Simulation summary

Calculations on BaNiO3 (space group P63mc) (+1% biaxial strain in the (0001) plane) with DFT (PBEsol) yield a frequency of the lowest Γ-point optical mode (negative values denote imaginary frequencies) of 41.90 cm^-1. Calculations on AgTlI2 (space group I4/mcm) (at 4 GPa) with r2SCAN meta-GGA yield a frequency of the lowest Γ-point optical mode (negative values denote imaginary frequencies) of 27.77 cm^-1, a mean phonon thermal conductivity κph at a temperature of 300 K of 0.506 W/(m K), a lattice thermal conductivity κ⊥ (normal to c) at 300 K of 0.492 W/(m K), a lattice thermal conductivity parallel to c (300 K) of 0.534 W/(m K) and an average lattice thermal conductivity of the isotopically pure crystal at 300 K of 0.506 W/(m K). Measurements on AgTlI2 (I4/mcm) at ambient pressure find a thermal conductivity of 0.25 W/(m K) (polycrystal, 300 K) and a thermal conductivity of 0.248 W/(m K) (polycrystal, 300 K). Calculations on In₄Co (space group I4/m, tetragonal) (cell parameters taken from Mg₄Co) with SevenNet-l3i5 (machine-learned potential) yield a frequency of the lowest Γ-point optical mode (negative values denote imaginary frequencies) of 56.06 cm^-1. Calculations on RuPb₂ (space group I4/mcm, tetragonal) (at 4.5 gigapascals) with PET-MAD-S 1.6 (machine-learned potential) yield a frequency of the lowest Γ-point optical mode (negative values denote imaginary frequencies) of 61.48 cm^-1. With vdW-DF2, we obtain for Li₆SbO₅I (space group F-43m, cubic) a frequency of the lowest Γ-point optical mode (negative values denote imaginary frequencies) of 84.93 cm^-1. With r2SCAN meta-GGA, we obtain for InAl₃P₃Bi (space group P3m1, trigonal) (at 3 gigapascals) a frequency of the lowest Γ-point optical mode (negative values denote imaginary frequencies) of 37.46 cm^-1. With DFT (PBEsol), we obtain for AuB₄ (space group R-3m, rhombohedral) a frequency of the lowest Γ-point optical mode (negative values denote imaginary frequencies) of 76.23 cm^-1. With r2SCAN meta-GGA, we obtain for Rh₃In (space group Pm-3m, cubic) a frequency of the lowest Γ-point optical mode (negative values denote imaginary frequencies) of 122.4 cm^-1, an electron-phonon coupling constant λ of 0.603 and a mean free path le of conduction electrons at 300 K of 4.297 nm. Calculations on RbK₃Na₂P₂ (space group P3m1, trigonal) with r2SCAN meta-GGA yield a frequency of the lowest Γ-point optical mode (negative values denote imaginary frequencies) of 59.99 cm^-1. With r2SCAN meta-GGA, we obtain for HfZrMoCo (space group P4mm, tetragonal) (cell parameters taken from HfZrMoRh) a frequency of the lowest Γ-point optical mode (negative values denote imaginary frequencies) of 90.64 cm^-1. Calculations on Cd₂Zn₃S₂Te₃ (space group R3m, rhombohedral) (ε_biax = +1.6% in the (0001) plane) with DFT (PBEsol) yield a frequency of the lowest Γ-point optical mode (negative values denote imaginary frequencies) of 24.95 cm^-1. With AM05, we obtain for Cr2Ni (space group Fmmm) a frequency of the lowest Γ-point optical mode (negative values denote imaginary frequencies) of 90.70 cm^-1. Calculations on Pb₂ZrNbO₆ (space group R3m, rhombohedral) with r2SCAN meta-GGA yield a frequency of the lowest Γ-point optical mode (negative values denote imaginary frequencies) of -62.86 cm^-1. Calculations on In3Al4P4As3 (space group R3m) with r2SCAN meta-GGA yield a frequency of the lowest Γ-point optical mode (negative values denote imaginary frequencies) of 34.63 cm^-1. Calculations on ordered Hg₀.₂₅Zn₀.₇₅Se (space group P-43m, cubic) (cell parameters taken from HgZn₃S₄) with Stillinger-Weber (force field) yield a frequency of the lowest Γ-point optical mode (negative values denote imaginary frequencies) of 102.0 cm^-1. With HSE06 hybrid DFT, we obtain for LuScV2O8 (space group I-4m2) a frequency of the lowest Γ-point optical mode (negative values denote imaginary frequencies) of 109.0 cm^-1. With GAM, we obtain for Sr4BiTe2Br (space group I4/mmm) a frequency of the lowest Γ-point optical mode (negative values denote imaginary frequencies) of 44.02 cm^-1. Calculations on ZnPd₂Cu (space group Fm-3m, cubic) ((110) plane strained biaxially by +1.6%, remaining dimensions unchanged) with HSE06 hybrid DFT yield a frequency of the lowest Γ-point optical mode (negative values denote imaginary frequencies) of 139.9 cm^-1. With HSE06 hybrid DFT, we obtain for TaCr₂ (space group Fd-3m, cubic) (+1% uniaxial deformation along [111]) a frequency of the lowest Γ-point optical mode (negative values denote imaginary frequencies) of 153.0 cm^-1. Calculations on In₃Ga₃As₂Sb₄ (space group P3m1, trigonal) with SevenNet-l3i5 (machine-learned potential) yield a frequency of the lowest Γ-point optical mode (negative values denote imaginary frequencies) of 21.43 cm^-1. With r2SCAN meta-GGA, we obtain for W2B (space group I4/mcm) (+4.5% uniaxial strain along [100]) a frequency of the lowest Γ-point optical mode (negative values denote imaginary frequencies) of -92.03 cm^-1. With DFT (PBEsol), we obtain for CrAu3 (space group Pm-3m) a frequency of the lowest Γ-point optical mode (negative values denote imaginary frequencies) of 86.84 cm^-1. Calculations on NaAlS2 (space group C2) with PET-OMat-S (machine-learned potential) yield a frequency of the lowest Γ-point optical mode (negative values denote imaginary frequencies) of 26.01 cm^-1. Calculations on beta-Sn (space group I4₁/amd, tetragonal) with DFT-LDA yield a frequency of the lowest Γ-point optical mode (negative values denote imaginary frequencies) of 45.66 cm^-1.